K2ZnSi2O6 (C2221): calculated and measured properties

Volume
- calculated, r2SCAN+rVV10: 13.98 Å³/atom
- calculated, LDA: 13.5 Å³/atom
- calculated, r2SCAN: 14.25 Å³/atom
- experiment: 14.29 Å³/atom (293 K, diffraction)